hexagonal Al3BS6 in No. 173 by DFT (r2SCAN) → volume 23.0 Å³/atom
La3SiO in Pnma by DFT (r2SCAN) → volume 25.4 Å³/atom
tetragonal ReOsAl in No. 107 by DFT (r2SCAN) → volume 14.0 Å³/atom
cubic pyrochlore cadmium niobate by DFT (r2SCAN) → volume 12.8 Å³/atom; vs experimental value: volume = 12.67 Å³/atom (diffraction)
Zn3Al in P4/mmm by DFT (r2SCAN) → volume 14.8 Å³/atom
monoclinic Rb8In27Sb19 in No. 5 by r2SCAN+rVV10 → volume 34.5 Å³/atom
monoclinic Zn3ZrTi2N6 in No. 9 by r2SCANh → volume 12.2 Å³/atom
monoclinic (NO)(CO2)(BF4) in No. 11 by r2SCAN+rVV10 → volume 11.9 Å³/atom